DFT results

Ir6Zn3ZrAl2 (Immm); DFT (PBEsol); density of states N(E) averaged over approximately E_F ± 0.4 eV 0.243 states/eV per atom
ordered CdSnS0.5SeTe0.5 (Pmm2), in the Sn2Pb2SSe2Te lattice; r²SCAN+SOC; density of states N(E) averaged over approximately E_F ± 0.2 eV 0.194 states/eV per atom
Na2SrGeBr6 (R3), on the lattice of Na2SrSnBr6; hybrid DFT (HSE06); min. optical phonon freq. at Γ (imag. as negative) 43.46 1/cm
K3AgTe (P6_3/m); SOGGA; cell volume per atom 38 Å3/atom
Ba2ZnSeO6 (Fm-3m); AM05; min. optical phonon freq. at Γ (imag. as negative) 129.8 1/cm
zincblende GaSb, -2% (001) biaxial strain; DFT (r2SCAN); calculated E_g^dir 0.504 eV; vs expt.: unstrained GaSb (sphalerite, F-43m): band gap 0.68 eV (298 K)
Li2SiF6 (P-31m); DFT-LDA (remark: doubtful); hole eff. mass (directional harmonic avg.) 6.205 m_0
Al6P3AsSb2 (P3m1), -0.5% uniaxial deformation along [0001]; DFT (PBEsol); E(ε) − E(0) 0.254 meV per atom; σ (uniaxial, tension positive) -0.644 GPa
V5Ru (Cmmm); SG4; calculated energy gap 0.0 eV
LiScSn2O6 (R3); DFT (PBEsol); B_0 142 GPa
SnSi2C3 (Imm2); DFT-LDA; energy of mixing ΔE_mix (reference states: SiC and SnC, both in space group F-43m) 43.09 meV per atom
BaLaPd2P2 (P-3m1); hybrid DFT (HSE06); calculated energy gap 0.0 eV
TaWGe2 (Pm); HSE03 (remark: without LO-TO splitting); highest phonon wavenumber at q = 0 (without LO–TO splitting) 274 1/cm
w-BN (P6_3mc), +3.38% [1-100]/[11-20] shear strain; MACE-MPA-0+D3(BJ) (machine-learned potential); E(ε) − E(0) 7.168 meV per atom; shear stress σ_s 11.73 GPa
Li2O (Fm-3m), +0.8% uniaxial deformation along [110]; MS-PBEl; cell volume per atom 8 Å3/atom; vs expt.: unstrained Li2O (Fm-3m): volume 8.23 Å³/atom (diffraction)
KLi2As (Pmmn); DFT (PBEsol); a-axis lattice constant 4.430 Å; b-axis length 6.583 Å; c 6.263 Å; ρ 2.326 g/cm^3; average nearest-neighbor distance ⟨d_NN⟩ 2.792 Å; vs expt.: a = 4.458, b = 6.715, c = 6.27 Å (on the paper's own axes)
ZnV2Ga4 (I4/mmm); PET-OMAD-S (machine-learned potential); min. optical phonon freq. at Γ (imag. as negative) -52.72 1/cm
TaB (Cmcm), +1.5% uniaxial deformation along [001]; optB88-vdW; density of states N(E) averaged over approximately E_F ± 0.2 eV 0.212 states/eV per atom; mean Fermi speed 6.300 10⁵ m/s; E(ε) − E(0) 3.428 meV per atom; σ (uniaxial, tension positive) 6.600 GPa
tetragonal SrSnO3; DFT (PBEsol); frequency of the highest optical mode at Γ in the computed cell 740.9 1/cm
ZrNbGa2Sb2 (P4mm); DFT (PBEsol) (remark: without LO-TO splitting); highest phonon wavenumber at q = 0 (without LO–TO splitting) 217 1/cm
Ni3In (Pm-3m), +2.4% uniaxial strain along [001]; WC; density of states N(E) averaged over approximately E_F ± 0.2 eV 1.040 states/eV per atom; mean Fermi speed 2.283 10⁵ m/s; spin polarization ratio near the Fermi energy -47.39 %; maximum local spin moment 0.260 Bohr magnetons
tetragonal YC2 (I4/mmm), +1% uniaxial deformation along [110]; hybrid DFT (HSE06); min. optical phonon freq. at Γ (imag. as negative) 313.3 1/cm
half-Heusler ScPtSb (F-43m), -2% (110) biaxial strain; SCAN+rVV10; cell volume per atom 20 Å3/atom
ordered Cd0.5Hg0.25Mg0.25S (Pmm2); MACE-MPA-0 (machine-learned potential); min. optical phonon freq. at Γ (imag. as negative) 30.98 1/cm
Mg4Zn3O7 (I4/mmm); PET-OMat-S (machine-learned potential); B_0 157 GPa
cubic diamond (C), +3% (110) biaxial strain; DFT-LDA; cell volume per atom 6 Å3/atom; vs expt.: unstrained C (Fd-3m): volume 5.67 Å³/atom (diffraction)
HfRh4Zn2Ga (P4/mmm); PBEsol+DMFT; maximum long-time d-shell magnetic moment in the paramagnetic phase 0.023 Bohr magnetons; max. instantaneous d moment 1.135 Bohr magnetons; quasiparticle mass enhancement factor m*/m_b 1.074
ordered CdS0.25Se0.5Te0.25 (R3m); PET-OMat-S (machine-learned potential); cell volume per atom 30 Å3/atom
Mg2SiO4 (Cmc2_1), P = 15 GPa; PBE0; cell volume per atom 8 Å3/atom; vs expt.: Mg2SiO4 (Pnma) at ambient pressure: volume 10.34 Å³/atom (diffraction)
monoclinic GaTe, +4.5% [010] uniaxial strain, lateral dimensions fixed; HSE06+D3(BJ); calculated energy gap 1.3 eV; vs expt.: unstrained GaTe (C2/m): band gap 1.66 eV (298 K)
wurtzite InAs, -1.5% (0001) biaxial strain; DFT (r2SCAN); cell volume per atom 28 Å3/atom; vs expt.: unstrained InAs (F-43m): volume 27.79 Å³/atom (diffraction)
HgGeS (P3m1); BEEF-vdW; B_0 12 GPa